Simulation summary

PET-OMat-S (machine-learned potential) predicts that CuSnBi [F-43m] has a ΔEf of 0.09 eV atom⁻¹.

HLE17 gives RhAsSe [P213] a calculated energy band gap of 0.69 eV.

rVV10 gives hexagonal Sb2Te [P-3m1] a volume of 33.7 Å3/atom.

DFT-LDA predicts that NbTi2CN2 [Amm2] (remark: doubtful: it includes the strain energy of another functional's geometry) has a ΔEf of -1.32 eV atom⁻¹.

MACE-MPA-0 (machine-learned potential) gives AgCuAl6 [P4/mmm] a compression modulus of 85 GPa.

GGA-PBEsol gives YNi2Si2 [I4/mmm] ((110) plane strained biaxially by -1%) a volume of 14.4 Å3/atom. Experiment gives unstrained YNi2Si2 (I4/mmm) a volume of 14.97 Å³/atom (diffraction).

rev-vdW-DF2 predicts that SbSeBr [P63mc] has a lowest ω_opt(Γ) (< 0 if imaginary) of 21.67 1/cm.

DFT-LDA gives V2PdN [R-3m] a ΔEf of -0.95 eV atom⁻¹.

PET-OMat-S (machine-learned potential) predicts that Mo3N2 [R-3c] has a compression modulus of 306 GPa.

r²SCAN predicts that Co4NbV3 [I4/mmm] has a density of states within about 0.2 eV of the Fermi energy of 1.102 states/eV per atom.

r2SCAN+rVV10 gives K2SCl6 [C2/m] (remark: doubtful) a hole eff. mass (directional harmonic avg.) of 1.927 m₀.

r²SCAN predicts that Cs4CdHgBr2 [Amm2] has a volume of 51.8 Å3/atom.

HSE predicts that La5YAu4Hg2 [I4mm] has a calculated energy band gap of 0.00 eV.

r²SCAN gives Ag2Al2TeSe3 [C2] a ΔEf of -0.66 eV atom⁻¹.

PET-OMat-S (machine-learned potential) gives ZrRu2Si2 [I4/mmm] a lowest ω_opt(Γ) (< 0 if imaginary) of 100.1 1/cm.

r²SCAN gives CaScTaAu2 [I-4m2] a ΔEf of -0.21 eV atom⁻¹.

r2SCAN+D3(BJ)+SOC predicts that TaNb2Ag6In3 [Cmmm] has a density of states within about 0.4 eV of the Fermi energy of 0.529 states/eV per atom.

rVV10 gives Sn2TiS3Se3 [P3m1] (remark: doubtful: the gap is so narrow that the bands may be inverted) an effective mass of electrons of 0.71 m₀.

LAK predicts that PbRuTeO6 [P312] has an effective mass of electrons of 2.02 m₀.

r2SCAN-L predicts that Ge2Nb4GaSiSb4 [I-42m] has a ΔEf of -0.34 eV atom⁻¹.

GGA-PBEsol predicts that Co3PtN [Pm-3m] ((001) plane strained biaxially by +2%) has a total magnetic moment per atom of 1.01 Bohr magnetons per atom.

PET-OMAD-S (machine-learned potential) gives SiO2 [P6322] ([0001] axis strained uniaxially by +0.8%) an E_strained − E_unstrained of 0.664 meV/atom and a uniaxial stress (tension positive) of 1.665 GPa.

MACE-MPA-0 (machine-learned potential) gives SrRhGa [P4/nmm] an elastic stiffness constant C44 of 21.94 GPa, a νH of 0.208, an aggregate compressional wave velocity VP of 3.171 km s⁻¹, a transverse sound velocity vt of the polycrystalline aggregate of 1.925 km s⁻¹ and a Debye characteristic temperature from elastic data of 217.5 K.

r2SCAN-L gives BaSnF6 [R-3m] ([11-20] axis strained uniaxially by +2%) an E_strained − E_unstrained of 1.004 meV/atom and a uniaxial stress (tension positive) of 1.409 GPa.